Computed values

Task: estimate the PBEsol result for ordered CdS0.2Se0.8 (R3m, #160).
Answer: bulk modulus 54 GPa

Q: What does PBEsol give for W2IrPt (Pmm2, #25)?
A: The bulk modulus is 349 GPa.

Q: What does PBEsol give for sphalerite-type CdSe?
A: The bulk modulus is 52 GPa.
Experiment gives CdSe (P63mc) a bulk modulus of 53 GPa.

Q: What does r²SCAN give for ordered Ge0.25Si0.75O2 (P2/m, #10) (on the lattice of SnSi3O8)?
A: The bulk modulus is 202 GPa.

Task: estimate the MACE-MPA-0 (machine-learned potential) result for BaMg2Bi2 (P-3m1, #164) (on the lattice of BaMg2Sb2).
Answer: bulk modulus 46 GPa

Task: estimate the PBEsol result for Ni2AsSb (P-6m2).
Answer: bulk modulus 141 GPa

Task: estimate the PET-OMAD-S (machine-learned potential) result for Au3Ag3Sn2 (Pmm2).
Answer: bulk modulus 100 GPa

Task: estimate the SevenNet-0 (machine-learned potential) result for Hf2V (P-6m2, #187).
Answer: bulk modulus 106 GPa

Q: What does r²SCAN give for MgSnN2 (R3m, #160)?
A: The bulk modulus is 129 GPa.

Q: What does PBEsol give for Cd2HgSe3 (P3m1, #156)?
A: The bulk modulus is 52 GPa.

Q: What does PET-OMat-S (machine-learned potential) give for rock-salt CrN (Fm-3m) (remark: not the ground state)?
A: The bulk modulus is 200 GPa.
In experiments on it, the bulk modulus is 257 GPa (powder, 300 K, synchrotron X-ray diffraction in a large-volume press).

Q: What does PBEsol give for L12 NiPt3 (Pm-3m)?
A: The bulk modulus is 271 GPa.